DFT-HSE06 predicts that In5Ta5O4(CN2)F20 (No. 129) has a theoretical direct gap E_g^dir of 3.97 eV, a theoretical band gap in the presence of spin-orbit coupling of 3.82 eV, a crystallographic density D_x of 4.24 g/cm3 and an energy above the convex hull of competing phases of 29 meV atom⁻¹.
DFT-r2SCAN gives wurtzite CdO a theoretical direct gap E_g^dir of 0.16 eV. Experiment gives CdO (Fm-3m) a smallest direct gap of 2.22 eV (polycrystal, optical, degenerate n-type, annealed at 800 C, Burstein shifted, photocurrent spectroscopy).
DFT-HSE06 gives Ca2PbO4 (No. 189) a theoretical direct gap E_g^dir of 3.09 eV.
DFT-HSE06 gives ordered Mg0.75Hg0.25S (No. 215) a theoretical direct gap E_g^dir of 2.99 eV, a theoretical band gap in the presence of spin-orbit coupling of 2.96 eV, a crystallographic density D_x of 3.56 g/cm3 and an energy above the convex hull of competing phases of 17 meV atom⁻¹.
DFT-HSE06 predicts that AgAlTeS (Cc) has a theoretical direct gap E_g^dir of 2.43 eV.
DFT-HSE06 predicts that Ga2Al3SeI9 (P1) has a theoretical direct gap E_g^dir of 4.10 eV.
DFT-HSE06 predicts that CaSO4 (No. 14) has a theoretical direct gap E_g^dir of 7.94 eV.
DFT-r2SCAN predicts that ScGaAs2 (No. 26) has a theoretical direct gap E_g^dir of 1.40 eV.
DFT-HSE06 gives Zn3BeSi2O8 (No. 146) a theoretical direct gap E_g^dir of 5.35 eV.
DFT-r2SCAN predicts that La3Ti2Ge2Si2N11 (Pba2) has a theoretical direct gap E_g^dir of 3.05 eV.
DFT-HSE06 predicts that HfGeBr4Cl2 (P1) has a theoretical direct gap E_g^dir of 4.06 eV.
DFT-HSE06 gives Ca2B2O5 (No. 14) a theoretical direct gap E_g^dir of 6.39 eV.
DFT-HSE06 gives Si3B4O12 (No. 43) a theoretical direct gap E_g^dir of 7.99 eV.
DFT-HSE06 predicts that DyS2 (P21/c) (remark: 4f levels left out) has a theoretical direct gap E_g^dir of 1.86 eV.
DFT-HSE06 predicts that Ga2Te5 (C2/m) has a theoretical direct gap E_g^dir of 1.22 eV and a theoretical band gap in the presence of spin-orbit coupling of 0.79 eV. Experiment gives Ga2Te5 (I4/m) a smallest direct gap of 1.36 eV (film, optical absorption corrected for scattering).
DFT-HSE06 gives Cu2AgSnP7 (No. 11) a theoretical direct gap E_g^dir of 1.32 eV, a crystallographic density D_x of 4.63 g/cm3 and an energy above the convex hull of competing phases of 26 meV atom⁻¹.
DFT-HSE06 gives NbO2Br (No. 62) a theoretical direct gap E_g^dir of 2.83 eV and a theoretical band gap in the presence of spin-orbit coupling of 2.70 eV.
DFT-HSE06 gives Mg2Hg2Te3I2 (I-4m2) a theoretical direct gap E_g^dir of 1.55 eV.
DFT-HSE06 predicts that KCuTe4 (No. 19) has a theoretical direct gap E_g^dir of 1.10 eV and a theoretical band gap in the presence of spin-orbit coupling of 1.04 eV.
DFT-HSE06 predicts that Cd4SeS3 (P-4m2) has a theoretical direct gap E_g^dir of 1.91 eV.
DFT-HSE06 gives Mg2HgAs2 (No. 73) a theoretical direct gap E_g^dir of 0.85 eV.
DFT-HSE06 predicts that Ba4Zn4Sn18Ge (No. 217) has a theoretical direct gap E_g^dir of 0.52 eV.
DFT-r2SCAN gives CoAl(BO3)2 (No. 13) a theoretical direct gap E_g^dir of 1.54 eV.
DFT-HSE06 predicts that Zn2PtO4 (No. 65) has a theoretical direct gap E_g^dir of 3.13 eV and a theoretical band gap in the presence of spin-orbit coupling of 3.11 eV.
DFT-r2SCAN predicts that Al2CO (No. 122) has a theoretical direct gap E_g^dir of 2.76 eV.
DFT-HSE06 gives ordered PbSe0.75S0.25 (No. 221) a theoretical direct gap E_g^dir of 0.57 eV.
DFT-HSE06 predicts that ordered Ga0.5Al0.5N (No. 26) has a theoretical direct gap E_g^dir of 4.42 eV and a theoretical band gap in the presence of spin-orbit coupling of 4.41 eV.
r2SCAN+rVV10 gives ordered Sn0.5Ge0.5Te (No. 227) a theoretical direct gap E_g^dir of 0.19 eV.
HSE06+D3 gives Al5BiSb4 (No. 160) a theoretical direct gap E_g^dir of 1.76 eV, a crystallographic density D_x of 4.82 g/cm3 and an energy above the convex hull of competing phases of 18 meV atom⁻¹.
DFT-HSE06 gives thiospinel CoRh2S4 (Fd-3m) a theoretical direct gap E_g^dir of 1.50 eV.
DFT-HSE06 predicts that AlGeO3 (No. 12) has a theoretical direct gap E_g^dir of 6.22 eV, a theoretical band gap in the presence of spin-orbit coupling of 5.92 eV, a crystallographic density D_x of 4.64 g/cm3 and an energy above the convex hull of competing phases of 15 meV atom⁻¹.
DFT-r2SCAN gives Al2O3 (No. 164) a theoretical direct gap E_g^dir of 4.15 eV. In the lab, Al2O3 (α, R-3c) shows a band gap of 8.8 eV (300 K).